Computed values

Task: estimate the HSE06 result for rhombohedral magnesium monosulfide [No. 160].
Answer: calculated electronic band gap 4.55 eV

Task: estimate the PBEsol result for tetragonal AgLaRu2Ge2 [No. 99].
Answer: calculated electronic band gap 0.00 eV

Q: What does HSE06 give for trigonal V5Mo [No. 164] (-1.2% equibiaxial strain in (0001))?
A: The calculated electronic band gap is 0.00 eV.

Q: What does PBEsol+DMFT give for cubic NbMnRuIr [No. 216]?
A: The calculated electronic band gap is 0.00 eV.

Task: estimate the HISS result for trigonal Sn2C9Si [No. 156].
Answer: calculated electronic band gap 0.00 eV

Q: What does r2SCAN+rVV10 give for AgBO2 [I-42d]?
A: The calculated electronic band gap is 1.66 eV.

Measurements on unstrained AgAlO2 (3-layer polytype, R-3m) find a band gap of 3.2 eV (powder, diffuse reflectance).
Q: What does LDA give for delafossite silver aluminium oxide [No. 166] (-0.5% equibiaxial strain in (0001))?
A: The calculated electronic band gap is 1.65 eV.

Experiment gives LaVO4 (monoclinic monazite, P21/c) at ambient pressure a band gap of 3.5 eV (powder).
Task: estimate the mBEEF result for tetragonal LaVO4 [I41/amd] (at 3 GPa).
Answer: calculated electronic band gap 3.50 eV